DFT results

* tetragonal ordered GaP0.5As0.5 (P-4m2, No. 115), lattice parameters set to In2PAs values: PBEsol0 calculated energy gap 0.00 eV [lab value: unstrained GaP0.5As0.5 (alloy, F-43m): band gap 2.05 eV]
* zinc-blende aluminium antimonide: GW (G0W0@PBE) calculated energy gap 1.70 eV [lab value: band gap 1.6 eV (300 K)]
* 2H-CuScO2 (P63/mmc), on the lattice of CuInO2: DFT (LDA) calculated energy gap 2.31 eV [lab value: unstrained CuScO2 (phase not stated): band gap 3.5 eV]
* TiO2 (Fd-3m): DFT-PBE calculated energy gap 3.23 eV [lab value: TiO2 (tetragonal): band gap 3.1 eV]
* monoclinic ordered Ge1.5Si1.5N4 (C2, No. 5), under uniaxial strain of +1.2% in the [001] direction: DFT (LDA) calculated energy gap 3.15 eV
* hexagonal PTaC2 (P63mc, No. 186): DFT (LDA) calculated energy gap 0.00 eV
* GaAl5N3As3 (P3m1): DFT-HSE06 calculated energy gap 0.00 eV
* monoclinic As4O3S3 (C2, No. 5): HSE06@PBE calculated energy gap 3.00 eV
* rhombohedral MnPSe3 (manganese selenophosphate) (R-3, No. 148), pressurized to 8 GPa: DFT (LDA) (remark: doubtful: the gap is so narrow that the bands may be crossed or inverted) calculated energy gap 0.09 eV [lab value: MnPSe3 (R-3) at ambient pressure: optical gap 2.5 eV]
* monoclinic HfO2 (P21/c): AM05 calculated energy gap 4.03 eV [lab value: band gap 6.0 eV (monoclinic, approximate)]
* WGeSi2O8 (P3m1): PBE0@PBE calculated energy gap 4.34 eV
* tellurium-I, biaxial ε_∥ = -1%, (0001) plane: PBE+D3+SOC calculated energy gap 0.00 eV [lab value: unstrained Te (P3121): band gap 0.33 eV]
* trigonal ordered TiS1.5Se0.5 (P3m1, No. 156): HSEsol calculated energy gap 0.00 eV
* hexagonal ordered W0.25Mo0.75Se2 (P-6m2, No. 187): HSE06@PBE calculated energy gap 1.29 eV
* trigonal ZnMg2O3 (P-3m1, No. 164), -3.6% axial strain along [0001] at fixed cross-section: LDA (VWN) calculated energy gap 3.17 eV
* orthorhombic SiO2 (silicon(IV) oxide) (Imma, No. 74): HSE06@PBE calculated energy gap 7.18 eV [lab value: SiO2 (phase not stated): band gap 9.0 eV (300 K)]
* trigonal ordered Mg0.5Hg0.5Se (P3m1, No. 156): GW (G0W0@PBE) calculated energy gap 0.82 eV
* Bi2SeTe2, isolated sheet: DFT-HSE06 calculated energy gap 1.49 eV
* cubic ordered Sn0.375Si0.125Ge0.5 (P-43m, No. 215), biaxially strained by +2.4% in the (001) plane, cell otherwise fixed: optB88-vdW calculated energy gap 0.00 eV
* trigonal Ga3NPAs (P3m1, No. 156): HSEsol calculated energy gap 0.00 eV
* tetragonal WCuBa2O6 (P4/mmm, No. 123), 67% unlike-species pairs, P4/mmm ordering: DFT-PBE calculated energy gap 0.00 eV
* SnI2 (stannous iodide), isolated sheet, lattice parameters set to PbI2 values: DFT-HSE06 calculated energy gap 2.62 eV
* monoclinic ReMo3S6Se2 (Cm, No. 8), +3% [100]/[010] shear strain: optB88-vdW calculated energy gap 0.00 eV
* trigonal Bi2SbTe3 (P-3m1, No. 164), biaxial ε_∥ = -1.6%, (0001) plane: DFT (LDA) calculated energy gap 0.00 eV
* hexagonal Pd2Ge (P63/mmc, No. 194), lattice parameters set to Co2Ge values: DFT-PBE calculated energy gap 0.00 eV
* orthorhombic AlB2P2As (Imm2, No. 44), -3% axial strain along [010] at fixed cross-section: HSE06@PBE calculated energy gap 1.03 eV
* zinc-blende ZnO: DFT-PBEsol calculated energy gap 0.78 eV [lab value: band gap 3.27 eV (zinc blende)]
* hexagonal NiPdRu2Si2 (P-6m2, No. 187): SCAN calculated energy gap 0.00 eV
* monoclinic ZnV2O6 (zinc metavanadate) (C2, No. 5), biaxial ε_∥ = +0.75%, (001) plane: DFT-PBEsol calculated energy gap 2.53 eV [lab value: unstrained ZnV2O6 (C2/m): band gap 2.09 eV (powder, diffuse reflectance)]
* trigonal Al2Ga (P-3m1, No. 164): PBE+D3(BJ) calculated energy gap 0.00 eV
* trigonal WSeTe (P-3m1, No. 164), biaxially strained by +2% in the (0001) plane, cell otherwise fixed: GW (G0W0@PBE) calculated energy gap 0.92 eV
* CsAuBr2Cl (Cm): LAK calculated energy gap 0.39 eV